Within PBEsol, Ga substituting for Cd in CdZn3Se3Te (space group R3m) (1 in 4) is found to have a substitution energy of 0.95 eV.

Within vdW-DF3-opt2, a sheet of ZrSSe (space group P2/m) (1 layer) is found to have a calculated smallest direct gap of 0.653 eV.

Within LDA, YNi<sub>11</sub>Si (space group C2/m, #12) is found to have a density of states within about 0.4 eV of the Fermi level of 1.646 states/eV per atom, a spin polarisation near the Fermi level of -6.52 % and a largest spin moment on one atom of 0.087 μB.

Within LDA, YSc<sub>2</sub>AlInN<sub>5</sub> (space group C2/m, #12) (remark: doubtful: it includes the strain energy of another functional's geometry) is found to have an energy of formation of -1.79 eV/atom.

Within HISS, ScZr7 (space group Immm) is found to have a calculated band gap of 0.00 eV.

Within AM05, the Ca<sub>3</sub>Cu<sub>4</sub>Si<sub>2</sub> (010) surface (space group C2/m, #12) (t<sub>film</sub> = 6.0 Å) (remark: doubtful: it includes the strain energy of another functional's geometry) is found to have a surface energy of 1.33 J/m2.

Within HSE12, the Pb<sub>2</sub>SeTe (100) surface (space group Pmmn, #59) (t<sub>film</sub> = 8.8 Å) is found to have a calculated band gap of 1.45 eV. As measured, bulk PbSe0.5Te0.5 (alloy, Fm-3m) has a band gap of 0.3 eV (300 K, optical gap).

Cr<sub>2</sub>WPt (space group Ama2, #40) was studied in PBEsol, where its density of states within about 0.4 eV of the Fermi level equals 1.158 states/eV per atom, its spin polarisation near the Fermi level equals -3.29 %, its largest spin moment on one atom equals 0.740 μB and its energy of mixing from Cr3Pt and W3Pt in the Pm-3n structure equals 12.46 meV/atom.

Within PBEsol, Ag substituting for Ir in TaIrSi (space group Pnma) (12.5% Ag) is found to have a density of states within about 0.4 eV of the Fermi level of 0.378 states/eV per atom.

Within HSE06, a neutral Cd vacancy in CuCd2GaTe4 (space group I-42m) (32-atom cell) (remark: doubtful: the run may have ended in a false, metastable or unconverged electronic or spin state) is found to have a calculated widest gap near the Fermi level of 1.275 eV and a calculated gap between filled and empty levels of 0.000 eV.

Within r2SCAN, the Va<sub>Zr</sub><sup>×</sup> defect (site 1 of 2) in Zr<sub>2</sub>Nb<sub>2</sub>WC<sub>5</sub> (space group Cm, #8) (supercell size: 30 atoms, reference: pure elements) is found to have a defect formation energy of 6.42 eV.

BaSr<sub>2</sub>V<sub>2</sub>O<sub>8</sub> (space group R3m, #160) was studied in WC, where its mean electron mass equals 1.78 m_e.

the BaAuNiSn<sub>2</sub> (100) surface (space group P4/nmm, #129) (t<sub>film</sub> = 9.4 Å) was studied in r2SCAN (remark: doubtful), where its density of states within about 0.2 eV of the Fermi level equals 0.709 states/eV per atom.

Within MACE-MPA-0 (machine-learned potential), the Va<sub>Fe</sub><sup>×</sup> defect (site 6 of 6) in MnFe<sub>14</sub>Ge (space group Cmmm, #65) (supercell size: 32 atoms, reference: pure elements) is found to have a defect formation energy of 1.77 eV.

Within HSE06+D3(BJ), the In<sub>Ge</sub> defect in GeS<sub>2</sub> (space group P4<sub>2</sub>/nmc, #137) (site fraction 1/18) (remark: doubtful) is found to have a net spin moment of the cell of 1 μB.

Within r2SCAN, the Pb<sub>Ti</sub> defect in C15 TiCo<sub>2</sub> (space group Fd-3m, #227) (site fraction 1/8) is found to have a density of states within about 0.4 eV of the Fermi level of 1.345 states/eV per atom.

the LaTiNi<sub>2</sub>Ge<sub>2</sub> (11-20) surface (space group P-3m1, #164) (t<sub>film</sub> = 4.1 Å) was studied in r2SCAN, where its surface energy equals 1.62 J/m2.

SnPtS<sub>2</sub>Se<sub>2</sub> (space group C2/m, #12) was studied in mTASK, where its onset of strong absorption (10 per μm) equals 2.107 eV, its reflectance at 589 nm equals 34.66 %, its refractive index at 589 nm equals 3.803, its extinction coefficient at 589 nm equals 0.463, its refractive index at 193 nm equals 2.187 and its extinction coefficient at 193 nm equals 1.512.

Pt<sub>3</sub>Cu<sub>16</sub>Au<sub>2</sub>Zn<sub>3</sub> (space group P1, #1) (intermediate pair configuration) was studied in rev-vdW-DF2, where its density of states within about 0.4 eV of the Fermi level equals 0.350 states/eV per atom.

Ti2GaC MAX phase (space group P63/mmc) was studied in HSEsol, where its density of states within about 0.4 eV of the Fermi level equals 0.270 states/eV per atom.

CuSiF6 (space group P-1) was studied in WC (remark: doubtful: it includes the strain energy of another functional's geometry), where its energy of formation equals -2.45 eV/atom.

A sheet of BiSeBr (space group P3m1, #156) (thickness of 2 layers) was studied in rVV10, where its hole mass (harmonic mean over directions) equals 1.254 m_e.

the ScTiGe<sub>4</sub> (010) surface (space group Amm2, #38) (t<sub>film</sub> = 7.5 Å) was studied in r2SCAN, where its surface energy equals 1.54 J/m2.

Pd4AuSn (space group C2/m) was studied in HSE06 (remark: doubtful: it includes the strain energy of another functional's geometry), where its energy of formation equals -0.47 eV/atom.

Within PET-MAD-S 1.6 (machine-learned potential), the Rh<sub>4</sub>Pt<sub>5</sub> (100) surface (space group I4/mmm, #139) (t<sub>film</sub> = 8.2 Å) is found to have a surface energy of 2.38 J/m2.

Vanadium incorporated on the Mo sublattice in La<sub>2</sub>MoO<sub>6</sub> (space group P2<sub>1</sub>/c, #14) (site fraction 1/4) was studied in r2SCAN+rVV10, where its substitution energy equals 0.71 eV.

The I<sub>Te</sub> defect (site 2 of 2) in Pb<sub>4</sub>SnSe<sub>2</sub>Te<sub>3</sub> (space group C2/m, #12) (site fraction 1/9) was studied in HSE06 (remark: doubtful: it includes the strain energy of another functional's geometry), where its substitution energy equals 0.23 eV.

Te substituting for P (site 1 of 5) in GaAl5P5As (space group Pm) (1 in 10) was studied in MACE-MPA-0 (machine-learned potential), where its substitution energy equals 0.93 eV.

The (100) surface of GdCuO3 (space group Pnma) (12.5 Å film) was studied in PBEsol, where its net moment equals 1.40 μB/atom.

Within HISS, a (010) film of Cs<sub>2</sub>HOCl (approximately 9 Å thick, indexed in the ordered unit cell, with Tl on the outermost Cs sites) is found to have a calculated smallest direct gap of 5.084 eV.

The Va<sub>Al</sub><sup>×</sup> defect in BaAlGe (space group P-6m2, #187) (supercell size: 24 atoms, reference: pure elements) was studied in LDA (remark: doubtful: it includes the strain energy of another functional's geometry), where its defect formation energy equals 1.18 eV.

A neutral Ge-on-Cd antisite in Na2CdGeO4 (space group I-4) (40-atom cell) was studied in DD-RSH-CAM, where its calculated widest gap near the Fermi level equals 4.183 eV and its calculated gap between filled and empty levels equals 4.183 eV.